Computed values

With SevenNet-0 (machine-learned potential), we obtain for SnNiCu₂ (Amm2) a VRH shear modulus G of 27.82 GPa, a Young's modulus (Voigt–Reuss–Hill average) of 78.20 GPa, a Poisson's ratio (Voigt–Reuss–Hill average) of 0.405, a polycrystalline P-wave velocity of 4.368 km/s, a transverse elastic wave velocity in the polycrystal of 1.743 km/s and a Debye temperature (elastic) of 245.1 K.
Calculations on Zr₂CaBaO₆ (I4̄2m) with DFT-PBE yield a ΔHf of -3.25 eV/atom.
With CHGNet 0.3.0 (machine-learned potential), we obtain for ordered ZnSe₀.₅S₀.₅ (P4̄m2) (+2% (001) biaxial strain) a lowest ω_opt(Γ) (< 0 if imaginary) of 112.2 1/cm.
With HSEsol, we obtain for ordered Hf₀.₅Ti₀.₅O₂ (I4̄m2) (+2.4% (001) biaxial strain) a calculated energy band gap of 3.53 eV. In experiments on Hf0.5Ti0.5O2 (orthorhombic, Pbcn), the optical gap is 3.42 eV (film, annealed, indirect allowed transition, XPS Hf:Ti 0.38:0.62, optical absorption).
Calculations on SiCO₄ (P2) with DFT-PBEsol yield a transverse elastic wave velocity in the polycrystal of 4.994 km/s and a Debye temperature (elastic) of 774.5 K.
Calculations on MoHfO₅ (Pmn2₁) (+2.4% [010] uniaxial strain, lateral dimensions fixed) with DFT-PBE (remark: doubtful) yield a strain energy Es of 6.575 meV/atom.
Calculations on ordered Sn₀.₅Si₀.₅O₂ (P2₁) with optB86b-vdW (remark: doubtful) yield a hole effective mass (harmonic mean over directions) of 4.629 m_e.
With DFT-PBE, we obtain for rock salt PbS (+1.6% strain applied along the [001] axis) an electron effective mass m* of 0.13 m_e. Experimentally, unstrained PbS (Fm-3m) has an electron mass of 0.1 m_e.
Calculations on BaCsI₃ (Pm3̄m) with PBE+D3 yield an electron effective mass m* of 0.38 m_e.
With DFT-PBEsol, we obtain for MnMgTe₂ (R3m) (remark: not the ground state; doubtful: it includes the strain energy of another functional's geometry) a ΔHf of -0.34 eV/atom.
Calculations on Hf₂N (P4₂/mnm) (+2% strain applied along the [001] axis) with DFT-r2SCAN yield a N(E) within ~0.2 eV of EF of 0.414 states/eV per atom.
Calculations on Ru₃TaN₄ (P3̄m1) (in the TaMo₃N₄ lattice) with DFT-PBE yield a N(E) within ~0.2 eV of EF of 0.861 states/eV per atom.
With rev-vdW-DF2, we obtain for β-Pb₃P₂O₈ (R3̄m) an electron effective mass m* of 0.57 m_e.
With MACE-MPA-0 (machine-learned potential), we obtain for TaSbS₅ (I4mm) an atomic volume of 35.5 A^3/atom.
With DFT (LDA), we obtain for PbTe (Fm3̄m) a calculated energy band gap of 0.58 eV. Measurements on it find a band gap of 0.19 eV (rock salt, 4 K, earlier experiment).
With DFT-PBE, we obtain for Ni₂RuCo (C2/m) a magnetic moment of 0.68 μB per atom.
With PBE+D3(BJ), we obtain for ordered W₀.₅Mo₀.₅S₂ (Pm) (+2.25% (001) biaxial strain) a lattice parameter a of 5.589 Å, a lattice parameter b of 3.226 Å, a c-axis lattice parameter of 6.227 Å, a D_calc of 6.324 g/cm³, a mean NN distance of 2.416 Å and a smallest first-neighbour distance of molybdenum of 2.417 Å.
With DFT-PBE, we obtain for V₂ZnO₆ (C2) (+0.8% (001) biaxial strain) (remark: doubtful: this method may have relaxed the cell to another structure than the given one) a lattice parameter a of 10.32 Å, a lattice parameter b of 3.685 Å, a c-axis lattice parameter of 6.846 Å, a D_calc of 3.361 g/cm³, a mean NN distance of 1.751 Å and a smallest first-neighbour distance of zinc of 1.950 Å.
Calculations on anti-Ruddlesden-Popper Ca4Sb2O (I4/mmm) (-1% biaxial strain in the (001) plane) with DFT-PBEsol yield a calculated energy band gap of 0.78 eV.
With DFT-r2SCAN, we obtain for Ga₂PdLi (Fm3̄m) a N(E) within ~0.4 eV of EF of 0.229 states/eV per atom.
Calculations on an atomically thin sheet of TiHf₂Se₃Te₃ with DFT-PBEsol yield a N(E) within ~0.2 eV of EF of 0.260 states/eV per atom.
With DFT-PBE, we obtain for AlGa₂ScN₄ (P3m1) a hole effective mass (harmonic mean over directions) of 0.574 m_e.
Calculations on CaCu5-type Cu₅Sr (-3% (0001) biaxial strain) with DFT-r2SCAN yield a calculated energy band gap of 0.00 eV.
Calculations on TiNi (P4/nmm) (+1% biaxial strain in the (001) plane) with optB86b-vdW yield an atomic volume of 13.5 A^3/atom. Experiment gives unstrained TiNi (P21/m) a volume of 13.70 Å³/atom (diffraction).